Calculations on an isolated sheet of ZrSnSe2Te2 (+2.4% biaxial strain in its plane) with GGA-PBEsol (remark: doubtful) yield a N(E) within ~0.2 eV of EF of 0.253 states/eV per atom. Calculations on Fe in P4132 with GGA-PBEsol yield a N(E) within ~0.4 eV of EF of 1.733 states/eV per atom, a degree of spin polarisation around EF of 9.75 % and a highest spin moment of any atom of 2.246 Bohr magnetons. When Fe (γ (fcc)) is measured, the ordered moment is 0.7 μB (for Fe, precipitates in fcc copper, 1.5-4.6 K, neutron diffraction). With GGA-PBE, we obtain for Cu2RhAl in #10 (on the lattice of AlAgCu2) a mean nearest-neighbor separation of 2.691 Å and a ⟨dNN⟩ (Rh site, 12-fold coordination) of 2.725 Å. With PET-OMat-S (machine-learned potential), we obtain for Li6BSi2 in #189 a modulus of rigidity (Hill average) of 24.65 GPa, an E_VRH of 63.48 GPa, a C11 of 106.6 GPa, a C12 of 21.21 GPa, a C13 of 0.73 GPa and a C33 of 199.3 GPa. Calculations on Cd3SeTe2 in C2 (-1.5% biaxial strain in the (001) plane) with vdW-DF-cx (remark: doubtful: the gap is so narrow that the bands may be crossed or inverted) yield a calculated direct band gap of 0.272 eV. With GGA-PBEsol, we obtain for AlNiCoFe in #99 (+3% shear strain between [100] and [001]) a mean nearest-neighbor separation of 2.406 Å, a shortest Ni–neighbor distance in the first coordination shell of 2.431 Å and a longest Ni–X distance (X = first-shell neighbor) of 2.867 Å. Calculations on ordered Mg0.75Zn0.25O in #166 with GGA-PBEsol yield a static εr of 12.8. Calculations on RhRu3 in #187 with PET-MAD-S 1.6 (machine-learned potential) yield a mean atomic volume of 13.6 Å^3/atom. With GGA-PBE, we obtain for Pd2SrPAs in #99 a N(E) within ~0.2 eV of EF of 0.349 states/eV per atom. With PET-OMAD-S (machine-learned potential), we obtain for hexagonal close-packed zirconium (+1% uniaxial strain along [0001]) a mean atomic volume of 22.5 Å^3/atom. As measured, unstrained Zr (P63/mmc) has a volume of 23.28 Å³/atom (diffraction). With PBE+U, we obtain for Co3MnB4O12 in #148 a highest spin moment of any atom of 3.300 Bohr magnetons. Calculations on 4H-silver in #194 with rev-vdW-DF2 yield a mean atomic volume of 17.5 Å^3/atom. In the lab, it shows a volume of 18.04 Å³/atom (diffraction). Calculations on Ga2InYO6 in #146 with GGA-PBE (remark: doubtful) yield a hole conductivity effective mass (directional harmonic mean) of 2.761 m_0. With vdW-DF-cx, we obtain for PtVS2Se2 in #164 (+1.6% biaxial strain in the (0001) plane, other dimensions held) a N(E) within ~0.4 eV of EF of 0.488 states/eV per atom, a degree of spin polarisation around EF of 73.34 % and a highest spin moment of any atom of 1.344 Bohr magnetons. Calculations on NiHgF3 in Pm-3m with r²SCAN yield a mean atomic volume of 13.0 Å^3/atom. With r²SCAN, we obtain for Sn2Zn2GeO8 in #12 (on the lattice of Cd2Sn2GeO8) a conduction-band effective mass of 0.20 m_0.